DFT results

Crystal, Space group, Case, Theory, Remark, Result, observed
La₃O₄Br, "P4/mmm, tetragonal", -, AM05, -, volume 19.7 Å³ per atom, -
Hg₂Zn₃PbS₅Se, "Cm, monoclinic", -, r²SCAN+rVV10, -, volume 23.3 Å³ per atom, -
ordered Mg₀.₂₅Cd₀.₅Hg₀.₂₅Te, "Pm, monoclinic", -, r²SCAN, -, lowest optical phonon at the zone centre (negative if imaginary) 21.31 cm⁻¹, -
hexagonal MgB₂, -, -, HSE, -, volume 9.5 Å³ per atom, volume = 9.68 Å³/atom (diffraction)
GaYN₂, "P4̄m2, tetragonal", -, LDA, -, computed band gap 0.44 eV, -
Al₃CoRe₂, "P4/mmm, tetragonal", -, HISS, without LO-TO splitting, top optical phonon 401 cm⁻¹, -
ordered Hg₀.₅Zn₀.₅Se, "Pmc2₁, orthorhombic", -, B3PW91, -, computed band gap 1.21 eV, -
AuCrZr₂, "Fm3̄m, cubic", in the Zr₂MoAu lattice, GGA-PBEsol, -, lowest optical phonon at the zone centre (negative if imaginary) 118.7 cm⁻¹, -
ordered BeCdS₁.₅Te₀.₅, "R3m, rhombohedral", -, vdW-DF3-opt2, -, mean electron mass 0.19 electron masses, -
AgBa₂NaBr₆, "R3, rhombohedral", -, r²SCAN, doubtful: two programs disagree under PBEsol, lattice constant c 19.91 Å, -
Ag2Zn2AlGaTe6, P1, -, PET-OMAD-S+D3(BJ) (machine-learned potential), -, shear modulus (Hill average) 18.83 GPa; Young's modulus (Hill average) 50.54 GPa; highest zone-centre vibration of the computed cell 337.6 cm⁻¹; energy of mixing from AgZnGaTe3 and AgZnAlTe3 in the Cm structure 0.243 meV/atom; Poisson's ratio (Hill average) 0.342; longitudinal speed of sound in a polycrystal 3.645 km/s, -
B-Nb₂O₅, -, -, r²SCAN, without LO-TO splitting, top optical phonon 937 cm⁻¹, "highest zone-centre phonon = 935 cm⁻¹ (B, 298 K)"
MgRbH₂F, "P4/mmm, tetragonal", -, DD-RSH-CAM, -, computed band gap 5.52 eV, -
SnAgCd₂, "F4̄3m, cubic", -, PET-OMAD-S (machine-learned potential), -, volume 21.2 Å³ per atom, -
PbCdF₆, "R3̄, rhombohedral", -, PBEsol+D3, without LO-TO splitting, top optical phonon 498 cm⁻¹, -
Si-III, -, (001) plane strained biaxially by -1%, GAM, -, volume 17.6 Å³ per atom, unstrained Si (Ia-3): volume = 18.26 Å³/atom (diffraction)
Al₃Zn₂, "R3̄m, rhombohedral", -, HSE, doubtful: it includes the strain energy of another functional's geometry, energy of formation 0.03 eV per atom, -
PbRh₅, "P2/m, monoclinic", -, r²SCAN, -, density of states within about 0.4 eV of the Fermi level 1.235 states/eV per atom; highest zone-centre vibration of the computed cell 216.1 cm⁻¹, -
rock-salt InP, "Fm3̄m, cubic", "uniaxial ε_[111] = -2.25%, ε⊥ = 0", HSE, -, "density of states within about 0.2 eV of the Fermi level 0.425 states/eV per atom; mean Fermi velocity 7.750 10⁵ m/s; energy relative to the unstrained cell 4.214 meV/atom; uniaxial stress, positive in tension -3.106 GPa", -
Ba2Ca2SiGeS8, Pm, -, GGA-PBEsol, -, volume 24.3 Å³ per atom, -
RhCdTlI₆, "P312, trigonal", -, PBEsol+DMFT, -, largest lasting moment of a d shell in the paramagnet 0.000 μB; largest instantaneous moment of a d shell 1.123 μB, -
ordered Sn₁.₅Si₀.₅C₃, "R3m, rhombohedral", -, vdW-DF2, -, energy of formation 0.98 eV per atom, -
Sn₃Pb₇, "C2/m, monoclinic", in the In₇Sn₃ lattice, HSE, -, computed band gap 0.00 eV, -
AlAs, -, pressure: 3 GPa, PBE0@PBE, -, computed smallest direct gap 3.780 eV, "AlAs (zinc blende, F-43m) at ambient pressure: smallest direct gap = 2.9 eV (photoresponse of surface barrier contact)"